First-principles data

With SCAN, we obtain for ordered Hf$_{0.5}$Ti$_{0.5}$NbO$_4$ [P2/m] (remark: doubtful: it includes the strain energy of another functional's geometry) a formation energy of -3.13 eV atom⁻¹.
With r²SCAN, we obtain for SnC [R3m] an atomic volume of 16.1 Å³/atom.
Calculations on Cr$_3$Fe [Pm$\bar{3}$n] with r²SCAN (remark: doubtful) yield a K$_0$ of 286 GPa.
Calculations on MnCo3Pt2Ni2 [P-4m2] (at 12 GPa) with SevenNet-0 (machine-learned potential) yield an atomic volume of 11.5 Å³/atom.
Calculations on ordered PbTe$_{0.5}$S$_{0.5}$ [P4/mmm] with rSCAN yield an atomic volume of 30.9 Å³/atom.
With r²SCAN, we obtain for TiNi$_2$Si$_3$ [R3m] (at 1.5 GPa) a density of states within about 0.2 eV of the Fermi energy of 0.224 states/eV per atom.
With GGA-PBEsol, we obtain for Lu$_2$Hf$_2$O$_7$ [C2/m] a theoretical minimum vertical band gap of 4.276 eV.
Calculations on Pd$_6$Si [P4/mmm] (on the lattice of Au6Si) with r²SCAN yield a single-crystal elastic constant C33 of 105.3 GPa, a single-crystal elastic constant C44 of 18.41 GPa, a Voigt-Reuss-Hill Poisson ratio ν$_{VRH}$ of 0.335, a polycrystalline longitudinal sound velocity of 3.307 km/s, a transverse acoustic velocity v$_T$ in polycrystalline form of 1.646 km/s and a Debye temperature (elastic) of 211.2 K.
With GGA-PBEsol, we obtain for SrMnBi$_2$ [I$\bar{4}$m2] (at 1.5 GPa) an a-axis lattice constant of 4.467 Å, a c lattice constant of 21.92 Å, a density of 8.510 g/cm^3 and a mean nearest-neighbor separation of 3.018 Å.
Calculations on SnSb$_4$Se$_7$ [P$\bar{3}$m1] with HSE yield a theoretical band gap of 0.29 eV.
Calculations on C8H6N2O2S4 [P-1] (at 1.5 GPa) with r2SCAN+D3(BJ) yield an a-axis lattice constant of 4.602 Å, a lattice constant b of 5.349 Å, a c lattice constant of 10.15 Å, a density of 1.956 g/cm^3 and a mean nearest-neighbor separation of 1.293 Å. Experimentally, C8H6N2O2S4 (P-1) has a = 4.733, b = 5.627, c = 10.879 Å (single crystal, 298 K, single-crystal X-ray diffraction, on the paper's own axes).
Calculations on Ba$_2$MnMoO$_6$ [I4/m] (on the lattice of Sr2MnMoO6) with HSE (remark: doubtful) yield a theoretical band gap of 0.00 eV.
Calculations on CaCdGa3 [I-4m2] with OFR2 yield a theoretical band gap of 0.00 eV.
Calculations on Mn$_6$ZnSnN$_2$ [P4/mmm] with GGA-PBEsol yield a density of 8.367 g/cm^3, a mean nearest-neighbor separation of 2.034 Å, an a-axis lattice constant of 3.776 Å, a c lattice constant of 7.542 Å and a Sn-site bond length averaged over the 12 nearest neighbours of 2.689 Å.
With TASK, we obtain for ordered LaCo$_2$In$_{0.5}$Ga$_{1.5}$ [P$\bar{4}$m2] a density of states within about 0.2 eV of the Fermi energy of 0.567 states/eV per atom.
Calculations on AgCuZnSiTe$_4$ [I$\bar{4}$] with CAM-B3LYP yield an atomic volume of 28.8 Å³/atom.
Calculations on Sn3P4 [P-43m] (on the lattice of Ge3P4) with PET-OMat-S (machine-learned potential) yield a Hill-averaged shear modulus G$_H$ of 30.39 GPa, a VRH Young's modulus of 81.08 GPa, a single-crystal elastic constant C11 of 106.3 GPa, a single-crystal elastic constant C12 of 68.83 GPa, a single-crystal elastic constant C44 of 42.00 GPa and a Voigt-Reuss-Hill Poisson ratio ν$_{VRH}$ of 0.334.
With BEEF-vdW, we obtain for Rb2GeSb2 [Ibam] a hole conductivity effective mass (directional harmonic mean) of 0.761 m₀.
Calculations on Y$_3$Sc$_3$AsS$_5$ [Cm] with v2-sregTM yield a density of states within about 0.4 eV of the Fermi energy of 0.464 states/eV per atom.
Calculations on SnF$_4$ [C2/c] (at 4 GPa) with HSE06+D3 yield a longest Sn bond length in the first coordination shell of 2.096 Å and a (V − V$_0$)/V$_0$ of -7.704 %.
Calculations on Co$_2$Pt$_2$NiAl$_5$ [Amm2] (+2.4% uniaxial strain along [010]) with MACE-MPA-0 (machine-learned potential) yield an atomic volume of 13.1 Å³/atom.
With r²SCAN, we obtain for Co [R$\bar{3}$m] a theoretical band gap of 0.00 eV. Experimentally, Co (P63/mmc) has a band gap of 0 eV (a metal, no gap).
Calculations on HfTa2TiO8 [P2/m] (at 5 GPa) with r²SCAN yield a longest Hf bond length in the first coordination shell of 2.073 Å and a (V − V$_0$)/V$_0$ of -2.124 %.
With BLYP, we obtain for MoCo$_3$Si$_4$ [R3] a formation energy of -0.15 eV atom⁻¹.